First-principles data

At the PET-MAD-S 1.6 (machine-learned potential) level, Cd2GeSiSb4 in I-4 shows a frequency of the lowest Γ-point optical mode (negative values denote imaginary frequencies) of 42.51 cm⁻¹, a κ_l,avg (300 K) of 7.198 W m-1 K-1, a κ_lat ⊥ c at room temperature of 7.430 W m-1 K-1, a c-axis phonon thermal conductivity κ_ph at room temperature of 6.733 W m-1 K-1 and a mean phonon thermal conductivity κ_ph at room temperature, excluding phonon-isotope scattering of 7.309 W m-1 K-1.
According to GGA-PBEsol, NbVCu2Ge4 in P4mm has a frequency of the lowest Γ-point optical mode (negative values denote imaginary frequencies) of 104.3 cm⁻¹.
According to PET-OMAD-S (machine-learned potential), C15 TaCr2 (-2% strain applied along the [111] axis) has a frequency of the lowest Γ-point optical mode (negative values denote imaginary frequencies) of 143.7 cm⁻¹.
At the r²SCAN level, SnSi11 in P3m1 shows a frequency of the lowest Γ-point optical mode (negative values denote imaginary frequencies) of 53.05 cm⁻¹.
At the r²SCAN level, CuAl in P4/mmm shows a frequency of the lowest Γ-point optical mode (negative values denote imaginary frequencies) of 245.0 cm⁻¹.
At the rev-vdW-DF2 level, Sb4AlNAs4 in I-4 shows a frequency of the lowest Γ-point optical mode (negative values denote imaginary frequencies) of 55.48 cm⁻¹.
At the r²SCAN level, ordered PtSi0.5Ge1.5 in P3m1 (in the unit cell of Sn2SiGe3) (remark: doubtful: a control may not isolate what it is meant to, or may not be quite as described) shows a frequency of the lowest Γ-point optical mode (negative values denote imaginary frequencies) of 27.09 cm⁻¹.
At the HSE06 level, NaLi2Sb in R3m shows a frequency of the lowest Γ-point optical mode (negative values denote imaginary frequencies) of 93.69 cm⁻¹.
According to r²SCAN, TaW4 in I4/m has a frequency of the lowest Γ-point optical mode (negative values denote imaginary frequencies) of 149.1 cm⁻¹.
At the r²SCAN level, ZnGa2STe2Se in P1 (biaxial ε_∥ = -1.6%, (100) plane) shows a frequency of the lowest Γ-point optical mode (negative values denote imaginary frequencies) of 67.45 cm⁻¹, an average high-frequency dielectric constant of 7.656 and a long-wavelength refractive index n_∞ averaged over polarisation directions of 2.767.
At the CHGNet 0.3.0 (machine-learned potential) level, ScMnAsO in P4/nmm (+0.5% biaxial strain in the (001) plane) shows a frequency of the lowest Γ-point optical mode (negative values denote imaginary frequencies) of -41.17 cm⁻¹.
According to HSE06+D3(BJ), platinum(IV) selenide in R-3m has a frequency of the lowest Γ-point optical mode (negative values denote imaginary frequencies) of 192.1 cm⁻¹.
At the MACE-MPA-0 (machine-learned potential) level, VAu3 in P4/nmm (remark: doubtful: it relaxed to a cell whose proportions differ from the given one's by over 8%) shows a frequency of the lowest Γ-point optical mode (negative values denote imaginary frequencies) of 40.88 cm⁻¹.
At the PET-OMat-S (machine-learned potential) level, Ag10InSn in C2/m (biaxial ε_∥ = +1.5%, (001) plane) shows a frequency of the lowest Γ-point optical mode (negative values denote imaginary frequencies) of 46.00 cm⁻¹.
At the r2SCAN+D4 level, CaIrO3-type magnesium metasilicate (+2% [010] uniaxial strain, lateral dimensions fixed) shows a frequency of the lowest Γ-point optical mode (negative values denote imaginary frequencies) of 189.4 cm⁻¹, an average high-frequency dielectric constant of 3.187 and a long-wavelength refractive index n_∞ averaged over polarisation directions of 1.785. Experimentally, unstrained MgSiO3 (Pbca) has an electronic permittivity of 2.66 (along c, 60 K, polarised infrared reflectance). Experimentally, unstrained MgSiO3 (clinoenstatite) has a refractive index of 1.66 (at 589 nm, single value).
At the LDA level, LiZnSBr in P3m1 shows a frequency of the lowest Γ-point optical mode (negative values denote imaginary frequencies) of 51.62 cm⁻¹.
According to PET-OMat-S (machine-learned potential), NbRh in P2/m (at 12 GPa) has a frequency of the lowest Γ-point optical mode (negative values denote imaginary frequencies) of 93.15 cm⁻¹.
According to GGA-PBEsol, Rb5AuI4 in I4/mmm (biaxial ε_∥ = +1.5%, (001) plane) has a frequency of the lowest Γ-point optical mode (negative values denote imaginary frequencies) of 13.10 cm⁻¹, an average high-frequency dielectric constant of 2.973, a long-wavelength refractive index n_∞ averaged over polarisation directions of 1.724 and an extraordinary minus ordinary refractive index of 0.002.
According to GGA-PBEsol, RbNa2H3 in Immm (-0.75% uniaxial strain along [001]) has a frequency of the lowest Γ-point optical mode (negative values denote imaginary frequencies) of 74.61 cm⁻¹.
According to HSE06, baddeleyite titanium(IV) oxide (biaxial ε_∥ = +3%, (001) plane) (remark: doubtful: it relaxed to a cell whose proportions differ from the given one's by over 8%) has a frequency of the lowest Γ-point optical mode (negative values denote imaginary frequencies) of 76.53 cm⁻¹.
According to r²SCAN, aluminum(III) oxide in P63/mmc has a frequency of the lowest Γ-point optical mode (negative values denote imaginary frequencies) of 159.1 cm⁻¹.
According to PET-OMat-S (machine-learned potential), Ca2AuCu3 in Cm has a frequency of the lowest Γ-point optical mode (negative values denote imaginary frequencies) of 71.55 cm⁻¹.
At the GGA-PBEsol level, CrMn2Ni in P4/mmm (remark: doubtful) shows a frequency of the lowest Γ-point optical mode (negative values denote imaginary frequencies) of 188.8 cm⁻¹.
At the PET-OMAD-S (machine-learned potential) level, YAuSe2 in C2/m shows a frequency of the lowest Γ-point optical mode (negative values denote imaginary frequencies) of 50.97 cm⁻¹.
According to MACE-MPA-0 (machine-learned potential), NaBiHf2O6 in Imm2 has a frequency of the lowest Γ-point optical mode (negative values denote imaginary frequencies) of -30.66 cm⁻¹.
According to r²SCAN, InGaPAs in P3m1 (biaxial ε_∥ = -1.6%, (10-10) plane) has a frequency of the lowest Γ-point optical mode (negative values denote imaginary frequencies) of 33.81 cm⁻¹.
At the GGA-PBEsol level, RbAuH2 in R-3m shows a frequency of the lowest Γ-point optical mode (negative values denote imaginary frequencies) of 55.32 cm⁻¹, an average high-frequency dielectric constant of 2.977, a long-wavelength refractive index n_∞ averaged over polarisation directions of 1.725 and an extraordinary minus ordinary refractive index of 0.087.
According to r²SCAN, AuAlS2 in P2/c (+1.5% strain applied along the [001] axis) has a frequency of the lowest Γ-point optical mode (negative values denote imaginary frequencies) of 47.64 cm⁻¹.
At the r²SCAN level, Ag2CuSbTe4 in I-42m (-1% strain applied along the [100] axis) shows a frequency of the lowest Γ-point optical mode (negative values denote imaginary frequencies) of 36.56 cm⁻¹.
According to r²SCAN, Ag2HgSnS4 in I-42m (+0.5% strain applied along the [001] axis) has a frequency of the lowest Γ-point optical mode (negative values denote imaginary frequencies) of 23.57 cm⁻¹.
According to r²SCAN, purple plague (gold dialuminide) in Fm-3m (biaxial ε_∥ = -1.2%, (001) plane) has a frequency of the lowest Γ-point optical mode (negative values denote imaginary frequencies) of 232.9 cm⁻¹.
At the r2SCAN+D3(BJ) level, PtNO2F6 in Cmmm (at 3 GPa) shows a frequency of the lowest Γ-point optical mode (negative values denote imaginary frequencies) of -205.1 cm⁻¹.